Calculated properties

[LAK] Sn4Se5S3 (No. 8), +2% (010) biaxial strain: theoretical band gap = 0.87 eV
[B3LYP] K2MgSnF6 (No. 225), at 5 gigapascals: theoretical band gap = 5.60 eV
[rSCAN] TiNiSi2 (No. 123), +2.4% [001] uniaxial strain: theoretical band gap = 0.00 eV
[PW91] NbMoRu6 (No. 123): theoretical band gap = 0.00 eV
[DFT (LDA)] MoReS3Se, 2D slab, ε = +1.5% along the shortest lattice translation, zero transverse strain: theoretical band gap = 0.00 eV
[DFT (r2SCAN)] Sr2ZrSnO6 (No. 225): theoretical band gap = 4.98 eV
[GW (G₀W₀@PBE)] GaAl2PAs2 (No. 156), at 2 gigapascals: theoretical band gap = 1.70 eV
[HSE06@PBE] cubic caesium lead bromide, -1% [110] uniaxial strain: theoretical band gap = 1.95 eV
[revPBE] Ga3AlO6 (No. 8), +1.5% [001] uniaxial strain: theoretical band gap = 2.44 eV; vs experimental value: Al0.5Ga1.5O3 (alloy, monoclinic beta, C2/m): band gap 5.15 eV (film, XPS energy loss onset)
[GW (G₀W₀@PBE)] MoSSe (No. 186): theoretical band gap = 0.96 eV; vs experimental value: MoSSe (P3m1): band gap 1.96 eV (film, 1 layer, 13 K, scanning tunnelling spectroscopy)
[DFT (PBE)] SnGe5Si2 (No. 160), -0.75% (0001) biaxial strain: theoretical band gap = 0.00 eV
[DFT (r2SCAN)] CaCuPbO4 (No. 107): theoretical band gap = 0.00 eV
[DFT (PBEsol)] VHf (No. 221) (remark: not the ground state): theoretical band gap = 0.00 eV
[HSE06@PBE] Na2TaNbO6 (No. 15): theoretical band gap = 5.83 eV
[DFT (PBE)] CoNi2Cu (P2/m), -2.4% uniaxial strain along [010]: theoretical band gap = 0.00 eV
[PBE0] SrBaTi2O6 (No. 123), -2% (001) biaxial strain: theoretical band gap = 4.05 eV; vs experimental value: Ba0.5Sr0.5TiO3 (alloy, Pm-3m): optical gap 3.96 eV (film)
[DFT (PBEsol)] CsCdI2Br (Fmmm): theoretical band gap = 1.22 eV
[PBE+rVV10L] K3Au3Bi2 (No. 187): theoretical band gap = 0.00 eV
[DFT (LDA)] WMoSTe3 (No. 156), -1% [1-100] uniaxial strain: theoretical band gap = 0.36 eV
[HSE06@PBE] LaLuO3 (lanthanum lutetium oxide) (No. 156) (remark: doubtful: the k-points may have missed a band edge, or a crossing of bands): theoretical band gap = 6.04 eV; vs experimental value: LaLuO3 (perovskite, Pnma): optical gap 5.6 eV
[HSE06@PBE] Hf2N2S (P63/mmc): theoretical band gap = 1.90 eV
[PBE0@PBE] MgHf2O5 (Cmcm), -0.8% uniaxial strain along [010]: theoretical band gap = 7.37 eV
[DFT (LDA)] Co3Cu (No. 65): theoretical band gap = 0.00 eV
[PBEsol0] SiGe (No. 156), +2% biaxial (10-10) strain at constant perpendicular cell length (remark: doubtful: the k-points may have missed a band edge, or a crossing of bands): theoretical band gap = 1.55 eV; vs experimental value: Si0.5Ge0.5 (alloy, amorphous): optical gap 1.43 eV (film, hydrogenated a-Si,Ge:H, about 50 at.% Ge, magnetron sputtered, Tauc plot)
[DFT (PBE)] La2NiSnO6 (No. 14), +1.5% biaxial (001) strain at constant perpendicular cell length: theoretical band gap = 1.20 eV
[HSE06@PBE] BaPbSn2O6 (No. 44): theoretical band gap = 2.43 eV
[HSE06@PBE] cubic lanthanum aluminum oxide: theoretical band gap = 5.17 eV; vs experimental value: LaAlO3 (perovskite, R-3c): band gap 5.6 eV
[HSE06@PBE] SnGeSeTe (Pmn21), +1.5% uniaxial strain along [100], other dimensions held: theoretical band gap = 0.75 eV
[hybrid DFT (HSE06)] hexagonal cadmium(II) telluride: theoretical band gap = 1.44 eV; vs experimental value: CdTe (P63mc): band gap 1.47 eV (film, UV-Vis absorption)
[GFN1-xTB (tight binding)] SnSi4Ge5 (No. 8), -3% [001] uniaxial strain: theoretical band gap = 0.16 eV
[DFT (r2SCAN)] InBr3 (indium tribromide), 2D slab: theoretical band gap = 3.56 eV
[DFT (LDA)] K2Te (P63/mmc): theoretical band gap = 1.50 eV